DFT results

The (001) surface plane of CdO (#136) (7.2 Å film) was studied in DFT (PBEsol), where its electron affinity (EA) equals 5.28 eV.
A freestanding sheet of ordered In<sub>0.75</sub>Ga<sub>0.25</sub>Se (#8) (1 layer) was studied in PBE+D3(BJ) (remark: doubtful), where its electron affinity (EA) equals 4.27 eV.
The (100) surface plane of beta-Ga<sub>2</sub>O<sub>3</sub> (17.9 Å film) was studied in HSE06@PBE, where its electron affinity (EA) equals 4.43 eV. When it is measured, the electron affinity is 4 eV (single crystal, (100) face, photoemission spectroscopy).
Within DFT (LDA), the (0001) surface plane of sapphire (Al<sub>2</sub>O<sub>3</sub>) (10.8 Å film) is found to have an electron affinity (EA) of 2.06 eV. Experiment gives Al2O3 (amorphous) an electron affinity of 3 eV.
The (111) surface of Cu2O (Pn-3m) (7.5 Å film) was studied in hybrid DFT (HSE06), where its electron affinity (EA) equals 3.91 eV. As measured, Cu2O (cuprite, Pn-3m) has an electron affinity of 3.1 eV (300 K, approximate).
The (010) surface plane of ordered PbS<sub>0.8</sub>Se<sub>0.2</sub> (#71) (5.9 Å film) was studied in HSE06@PBE, where its electron affinity (EA) equals 2.66 eV.
Within PBE+D3(BJ), a freestanding sheet of HfPtS<sub>4</sub> (#12) (1 layer) is found to have an electron affinity (EA) of 5.18 eV.
Within DFT (PBEsol), the (100) surface plane of t-ZrO<sub>2</sub> (3.6 Å film) is found to have an electron affinity (EA) of 2.63 eV. Experimentally, ZrO2 (phase not stated) has an electron affinity of 2.5 eV.
Within hybrid DFT (HSE06), the (11-20) surface plane of ordered Si<sub>0.5</sub>Ge<sub>0.5</sub> (#164) (9.9 Å film, hydrogen-capped) is found to have an electron affinity (EA) of 3.20 eV.
Within DFT (r2SCAN), the (11-20) surface plane of hexagonal-diamond Ge (#194) (4.0 Å film, hydrogen-capped) is found to have an electron affinity (EA) of 2.49 eV.
Within DFT (PBEsol), the (10-10) facet of CsTlI2 (P-3m1, No. 164) (slab thickness = 18.0 Å) is found to have an electron affinity (EA) of 2.82 eV.
Within WC, a freestanding sheet of Bi<sub>2</sub>InSbTe<sub>6</sub> (remark: doubtful) is found to have an electron affinity (EA) of 4.57 eV.